Calculated properties

Rb2Re3Se6 in C2/c by r²SCAN => cell volume per atom 25.9 Å³ per atom
TiSn₂O₄ in P4₂/mbc, #135 by r²SCAN => cell volume per atom 15.4 Å³ per atom
Y₂Pd₂Cd in P4/mbm, #127 by BEEF-vdW => cell volume per atom 22.8 Å³ per atom
Na2MgSb4O12 in R-3 by r²SCAN => cell volume per atom 12.3 Å³ per atom
WNi₂P₃ in P6̄m2, #187 by r²SCAN => cell volume per atom 13.1 Å³ per atom
LuGeSbO₆ in P312, #149 by r²SCAN => cell volume per atom 11.8 Å³ per atom
TmGaO₃ in P3̄c1, #165 by r²SCAN => cell volume per atom 11.8 Å³ per atom
NiCuSb₂ in Pnnm, #58 by r²SCAN => cell volume per atom 18.2 Å³ per atom; vs experiment: NiCuSb2 (P-3m1): volume 18.26 Å³/atom (diffraction)
LaTh₂SbO₄ in P4/mmm, #123 by r²SCAN => cell volume per atom 19.0 Å³ per atom
Li₂Y₂Cu₂P₃ in P3̄m1, #164 by r²SCAN => cell volume per atom 16.5 Å³ per atom
yttrium oxide bromide (YOBr) in Pmmn, #59 by r²SCAN => cell volume per atom 24.7 Å³ per atom
YCl in R-3m by r²SCAN+rVV10 => cell volume per atom 27.6 Å³ per atom
MgNiO₃ in R3̄, #148 by r²SCAN+U => cell volume per atom 9.3 Å³ per atom
Sr₂CoFeO₆ in P4/mmm, #123 by r²SCAN+U => cell volume per atom 11.3 Å³ per atom
CrAsP in C2/m, #12 by r²SCAN => cell volume per atom 14.1 Å³ per atom
PtRhF₅ in C2/c, #15 by r²SCAN => cell volume per atom 13.5 Å³ per atom